Simulation summary

Compound  Space group  System  Theory  Remark  Result  experimental value
Li2CuGa2  R-3m  (0001) surface  r2SCAN meta-GGA  -  work function 2.37 eV  -
Nb2Hg2O7(110) slab  Fd-3m  -  r2SCAN meta-GGA  -  semilocal electron affinity 4.33 eV; semilocal ionisation energy 5.37 eV  -
Sn3Ca2O8  C2/m  -  r2SCAN meta-GGA  -  density 5.20 g/cm³; energy above competing phases 16 meV/atom; cohesive energy 5.13 eV/atom  -
Sn4In8Cd3OsAs16  I-4m2  -  HSE06 hybrid DFT  -  calculated band gap 0.00 eV  -
Cu6Pt5  R-3m  -  r2SCAN meta-GGA  -  bulk modulus 213 GPa  -
Ta4MoC4  I4/m  (310) surface, slab: large  RPBE  -  adsorption energy of H by RPBE -0.48 eV  -
Co7Si16Bi  Fm-3m  -  r2SCAN meta-GGA  -  density 5.45 g/cm³; energy above competing phases 178 meV/atom; cohesive energy 4.76 eV/atom; states at Fermi level 0.16 per eV per atom  -
Ga2NiHo  Cmcm  -  r2SCAN meta-GGA  -  formation energy -0.70 eV per atom  -
rhombohedral Tm2C3N6(11-20) slab  -  -  r2SCAN+rVV10  -  surface energy 0.84 J/m²  -
β-CsBiS2  P21/c  (100) surface  r2SCAN+rVV10  -  surface energy 0.28 J/m²  -
CdI2-type HfTe2  -  -  r2SCAN+D4  -  exfoliation energy 15.0 meV/Å²; exfoliation energy without the dispersion term 5.1 meV/Å²  -
In2SiTe4  I-4  -  HSE06 hybrid DFT  -  complexity factor of the holes in HSE06 3.1; hole mass in HSE06, in the lightest direction 0.72 mₑ; hole mass in HSE06, in the heaviest direction 1.74 mₑ; least vertical distance from the holes' band to the next, near its edge, in HSE06 1.63 eV; assured complexity factor of the holes in HSE06 3.1; assured density-of-states mass of the holes in HSE06 1.91 mₑ  -
RaRuO3  Pm-3m  -  r2SCAN meta-GGA  -  density 9.22 g/cm³; energy above competing phases 83 meV/atom; cohesive energy 5.16 eV/atom; states at Fermi level 0.26 per eV per atom  -
omega-Zr  P6/mmm  -  r2SCAN meta-GGA  -  volume 23.1 Å³ per atom  Zr (Im-3m): volume 23.72 Å³/atom (diffraction)
SnNiScLi  F-43m  -  r2SCAN meta-GGA  -  density 6.12 g/cm³; energy above competing phases -56 meV/atom; cohesive energy 4.01 eV/atom  -
PdPS  Pbcn  -  HSE06 hybrid DFT  -  calculated least direct gap 1.97 eV; calculated band gap with spin-orbit coupling 1.81 eV  band gap 1.45 eV, band gap 1.4 eV (single crystal, 300 to 450 K, thermal gap, twice the activation energy, resistivity vs temperature)
SrCs2Cl4  I4/mmm  -  HSE06 hybrid DFT  -  calculated least direct gap 6.23 eV  -
Cd5TeSe4  I-4m2  -  r2SCAN meta-GGA  -  shear modulus 15 GPa; Young's modulus 41 GPa  -
Sn4Fe  Cmme  -  r2SCAN meta-GGA  -  volume 25.0 Å³ per atom  -
Hf7NbP16O56  P1  -  HSE06 hybrid DFT  -  calculated band gap 2.16 eV  -
PtCa2N2  Immm  -  HSE06 hybrid DFT  -  calculated least direct gap 1.54 eV  -
Mn4Sr7O13  P2_1/c  -  r2SCAN meta-GGA  -  volume 14.0 Å³ per atom  -
GaPt3La4(001) slab  Pmm2  -  RPA, on RPBE's structures  -  adsorption energy of CO in the RPA -0.83 eV  -
WTi(111) slab  Cmmm  -  RPBE  -  adsorption energy of O by RPBE -2.21 eV; adsorption energy of C by RPBE 0.53 eV; adsorption energy of C less that of O by RPBE 2.74 eV  -
AlAg2TlTe4  I-4  -  r2SCAN+rVV10  -  density 6.14 g/cm³; energy above competing phases 50 meV/atom; cohesive energy 3.06 eV/atom  -
GaN5O14  C2  -  r2SCAN+rVV10  -  density 2.49 g/cm³; energy above competing phases -10 meV/atom; cohesive energy 3.78 eV/atom  -
CaCdO2  P4/mmm  -  r2SCAN+rVV10  -  net magnetic moment 0.00 μB per atom  -
Al4Y4O11  P1  -  r2SCAN+U ΔSCF, scaled to measurement  -  estimated energy of Ce³⁺'s lowest 4f-5d absorption 2.72 eV  -
Cd4Se3S  Pmn2_1  K in an interstitial position  the study of a defect (r2SCAN, against HSE06's band edges)  -  defect's formation energy in mid-gap, under the growth that favours it 0.57 eV; interstitial's formation energy in mid-gap, from its element -0.95 eV  -
Zn2FeInTi2P6O24  R3  -  r2SCAN+U  the magnetic order is undecided  net magnetic moment 0.14 μB per atom  -
MoTc2B  Cmcm  (023) surface  r2SCAN meta-GGA  -  work function 4.58 eV  -
SnHfSc  P4/nmm  -  r2SCAN meta-GGA  -  density 8.13 g/cm³; energy above competing phases 6 meV/atom; cohesive energy 5.11 eV/atom; states at Fermi level 0.52 per eV per atom  -